DFT results

Q: What does HSE06 give for WK2O4 (I-42m) (remark: without LO-TO splitting)?
A: The highest zone-center phonon is 959 cm⁻¹.
Measurements on WK2O4 (C2/m) find a highest zone-centre phonon of 927 cm⁻¹ (powder, Raman spectroscopy).

Task: estimate the SevenNet-0 (machine-learned potential) result for NiCaC (P42/mmc).
Answer: volume 15.3 Å³ per atom

Task: estimate the r²SCAN result for CaMgO2 (R-3m) (-1.6% (0001) biaxial strain).
Answer: lattice constant a 3.136 Å, lattice constant c 15.79 Å, density 3.571 g/cm³, mean distance to the nearest neighbour 2.202 Å, shortest distance from O to its first shell of neighbours 2.163 Å and longest distance from O to its first shell of neighbours 2.318 Å

Task: estimate the HSE06+D3 result for beta-InSe (+2% axial strain along [1-100] at fixed cross-section).
Answer: computed smallest direct gap 1.100 eV, energy relative to the unstrained cell 2.362 meV/atom and uniaxial stress, positive in tension 1.290 GPa
Experiment gives unstrained InSe (P63/mmc) a band gap of 1.27 eV (300 K, optical absorption).

Q: What does GFN1-xTB (tight binding) give for InAlPAs (Pmm2)?
A: The volume is 24.1 Å³ per atom.

Q: What does PBEsol give for Be3HgSTe3 (Amm2)?
A: The hole mass (harmonic mean over directions) is 0.218 m_e.

Task: estimate the SG4 result for Rb3SeO4H (P-43m).
Answer: volume 22.2 Å³ per atom

Q: What does rSCAN give for half-Heusler PtHfGe (+1.2% [001] uniaxial strain)?
A: The energy relative to the unstrained cell is 1.075 meV/atom and the uniaxial stress, positive in tension is 1.512 GPa.

Task: estimate the r²SCAN result for Ti2PbO5 (Pmmn) (at p = 3 GPa).
Answer: longest distance from Ti to its first shell of neighbours 2.015 Å and change in volume -11.78 %

Task: estimate the PBEsol result for Zr2Sc8CdMg (I4/mmm) (+0.8% (110) biaxial strain).
Answer: lowest optical phonon at the zone centre (negative if imaginary) 68.90 cm⁻¹

Q: What does HSE06 give for BaSiF6 (R-3m) (+1% [0001] uniaxial strain)?
A: The volume is 13.4 Å³ per atom.
When unstrained BaSiF6 (R-3m) is measured, the volume is 13.08 Å³/atom (diffraction).

Q: What does PBEsol give for Ruddlesden-Popper Ba2SnO4 (I4/mmm) (+1% uniaxial strain along [001])?
A: The volume is 16.4 Å³ per atom.
In the lab, unstrained Ba2SnO4 (I4/mmm) shows a volume of 16.17 Å³/atom (diffraction).

Task: estimate the LDA result for Hg4MgS3Te2 (R3m) (remark: doubtful: it includes the strain energy of another functional's geometry).
Answer: formation energy -0.29 eV per atom

Q: What does PET-MAD-S 1.6 (machine-learned potential) give for B19 AuCd (Pmma)?
A: The highest zone-centre vibration of the computed cell is 147.6 cm⁻¹.

Q: What does HSE06 give for Al6P5As (Pmm2)?
A: The computed smallest direct gap is 2.139 eV.

Task: estimate the PET-OMAD-S (machine-learned potential) result for CsCl-type YRh (remark: without LO-TO splitting).
Answer: highest zone-center phonon 148 cm⁻¹

Q: What does LDA give for CdNi4Sb (C2/m) (remark: doubtful)?
A: The formation energy is 0.05 eV per atom.

Q: What does PBEsol give for ZnBeS2 (Pmc21)?
A: The bulk modulus is 87 GPa.

Task: estimate the PBEsol result for KCl2F (P4/mmm) (remark: doubtful: two programs disagree under PBEsol).
Answer: static dielectric constant 18.4

Q: What does PBEsol give for Ti2HfGeO8 (Cmmm)?
A: The shear modulus (Hill average) is 112.9 GPa, the Young's modulus (Hill average) is 290.2 GPa, the Poisson's ratio (Hill average) is 0.285, the longitudinal speed of sound in a polycrystal is 7.787 km/s and the transverse speed of sound in a polycrystal is 4.272 km/s.

Task: estimate the r²SCAN result for Ag3ScY2O6 (C2/m).
Answer: mean distance from Ag to its 2 nearest neighbours 2.064 Å

Q: What does r²SCAN give for Ge3N4 (P31c)?
A: The density is 5.242 g/cm³, the mean distance to the nearest neighbour is 1.832 Å, the lattice constant a is 8.215 Å, the lattice constant c is 5.940 Å and the mean distance from Ge to its 4 nearest neighbours is 1.839 Å.
Experiment gives it a density of 5.25 g/cm³ (α) and a = 8.202, c = 5.941 Å (powder).

Task: estimate the PBEsol result for Ca2SrAs2 (P-3m1) (+2.4% (0001) biaxial strain, out-of-plane dimension fixed).
Answer: lowest optical phonon at the zone centre (negative if imaginary) 90.40 cm⁻¹, mean electronic relative permittivity 7.557, long-wavelength refractive index (mean over directions) 2.749 and birefringence (extraordinary less ordinary index) 0.121

Task: estimate the r²SCAN+rVV10 result for CaCu2Sn (R-3m) (remark: doubtful).
Answer: mean Fermi velocity 8.408 10⁵ m/s